Computed values

With PBE0+SOC, we obtain for Al3B2As5 (space group R3m) a theoretical Eg of 1.82 eV.
Calculations on RbCdIrBr4Cl2 (space group C2) (+1.2% equibiaxial strain in (100)) with PBEsol yield a theoretical Eg of 1.87 eV.
With HSE06+D3(BJ), we obtain for ordered Bi2Te1.5S1.5 (space group Pmn2_1) a theoretical Eg of 1.20 eV. Experiment gives Bi2Te1.5S1.5 (alloy, R-3m) a band gap of 0.2 eV (ARPES at 10-80 K).
With AM05, we obtain for MgAs2O6 (space group P-31m) (-2.4% uniaxial strain parallel to [11-20]) a theoretical Eg of 3.28 eV.
Calculations on In3NPSb (space group P3m1) with LDA yield a theoretical Eg of 0.00 eV.
Calculations on ZrSe2 (space group R-3m) with r²SCAN+D3(BJ) yield a theoretical Eg of 0.56 eV. As measured, ZrSe2 (P-3m1) has a band gap of 1.12 eV (single crystal, optical absorption).
Calculations on HgAl2SeTe3 (space group P1) with HSE06 yield a theoretical Eg of 1.97 eV.
Calculations on PdSn2 (space group Fm-3m) (+3% uniaxial strain parallel to [001]) with r2SCAN yield a theoretical Eg of 0.00 eV. As measured, unstrained PdSn2 (phase not stated) has a band gap of 0 eV (a metal, no gap).